Calculated properties

Task: estimate the r²SCAN result for Rh₄SnSb (rhodium tin antimonide) (space group Cmcm).
Answer: net moment 0.00 μB/atom

Q: What does r²SCAN give for TlTaTeO₆ (space group P312)?
A: The net moment is 0.00 μB/atom.

Task: estimate the HSEsol result for magnesium tetraphosphide (MgP₄) (space group P2₁/c).
Answer: net moment 0.00 μB/atom

Q: What does r²SCAN give for Y₂V₂O₇ (yttrium vanadium oxide) (space group Fd3̄m)?
A: The net moment is 0.18 μB/atom.

Q: What does r²SCAN give for Tb2NiIr (space group P21/m) (remark: 4f moments left out)?
A: The net moment is 0.00 μB/atom.

Q: What does r²SCAN give for YBe2B4O8(BO3) (space group Pna21)?
A: The net moment is 0.00 μB/atom.

Q: What does rev-vdW-DF2 give for MoTeSe (space group P3̄m1)?
A: The net moment is 0.00 μB/atom.

Q: What does r2SCAN+rVV10 give for Y₅BiP₄ (yttrium bismuth phosphide) (space group I4/m)?
A: The net moment is 0.00 μB/atom.

Task: estimate the r²SCAN result for CuNiS₂ (copper nickel sulfide) (space group Cmc2₁).
Answer: net moment 0.00 μB/atom

Task: estimate the r²SCAN result for Nd4Zn3Ga (space group R-3m) (remark: 4f moments left out).
Answer: net moment 0.00 μB/atom

Q: What does r²SCAN give for In₄As₃Te (space group I4̄2m)?
A: The net moment is 0.00 μB/atom.

Task: estimate the r²SCAN result for Ir2NbAl (space group P4/mmm).
Answer: net moment 0.00 μB/atom

Task: estimate the r²SCAN result for NaSrCu intermetallic (space group Cmcm).
Answer: net moment 0.00 μB/atom

Task: estimate the r²SCAN result for KHf4Se8 (space group R-3m).
Answer: net moment 0.00 μB/atom

Q: What does r²SCAN give for Sr₂Ga₂S₅ (strontium gallium sulfide) (space group Pbca)?
A: The net moment is 0.00 μB/atom.

Q: What does HSE06+D3 give for CsSb₂S₄ (space group P1̄)?
A: The net moment is 0.00 μB/atom.

Task: estimate the PBEsol result for α-VIr (space group Cmmm).
Answer: net moment 0.00 μB/atom

Q: What does r2SCAN+rVV10 give for AgAlSnS4 (space group I-4)?
A: The net moment is 0.00 μB/atom.

Task: estimate the r²SCAN result for MnCo₅Ga₂ intermetallic (space group P4/mmm).
Answer: net moment 1.28 μB/atom

Task: estimate the r²SCAN result for scandium(III) selenide (Sc₂Se₃) (space group Fddd).
Answer: net moment 0.00 μB/atom

Q: What does r²SCAN give for BaGdO2 (space group R-3m)?
A: The net moment is 0.00 μB/atom.

Task: estimate the rev-vdW-DF2 result for δ-AuSn.
Answer: net moment 0.00 μB/atom

Q: What does r²SCAN give for ordered Sc₂Te₂.₅Se₀.₅ (space group C2/m)?
A: The net moment is 0.00 μB/atom.

Task: estimate the r2SCAN+rVV10 result for Ag₂AsSe₃ (space group Imm2).
Answer: net moment 0.00 μB/atom

Task: estimate the r2SCAN+U result for NaMn3(CO3)4 (space group P-1) (remark: the magnetic order is undecided).
Answer: net moment 0.20 μB/atom

Task: estimate the r²SCAN result for Y₆BeSe₅ (yttrium beryllium selenide) (space group C2/m).
Answer: net moment 0.00 μB/atom

Q: What does HSE06 give for Bi2CdO4 (space group I41/amd)?
A: The net moment is 0.00 μB/atom.

Task: estimate the r²SCAN result for Y₆Al₂O (yttrium aluminum oxide) (space group Fm3̄m).
Answer: net moment 0.00 μB/atom

Q: What does HSE06 give for CaTm2O4 (space group Fd-3m) (remark: 4f moments left out)?
A: The net moment is 0.00 μB/atom.

Q: What does r²SCAN give for sodium hexafluorochromate(III) (Na₃CrF₆) (space group P2₁/c) (remark: the magnetic order is undecided)?
A: The net moment is 0.30 μB/atom.

Task: estimate the r²SCAN result for HoCoGe (holmium cobalt germanide) (space group Pnma) (remark: 4f moments left out).
Answer: net moment 0.00 μB/atom
In experiments on it, the saturation moment per atom is 2.833 μB (polycrystal, 5 K, SQUID magnetization at 5 T).

Task: estimate the r2SCAN+rVV10 result for CaGd2Te4 (space group P2/m) (remark: the magnetic order is undecided).
Answer: net moment 0.00 μB/atom